formula  symmetry  theory  result  experimental value
gold gallium antimonide Au5GaSb  P4/mmm  PBEsol  density ρ 14.94 g/cm³; average nearest-neighbor distance 2.711 Å; unit cell dimension a 4.360 Å; c-axis length 6.877 Å; average distance from the Ga site to its 8 nearest neighbors 2.612 Å  -
NbB  Pnma  PBEsol  theoretical energy gap 0.00 eV  NbB (Cmcm): band gap 0 eV (a metal, no gap)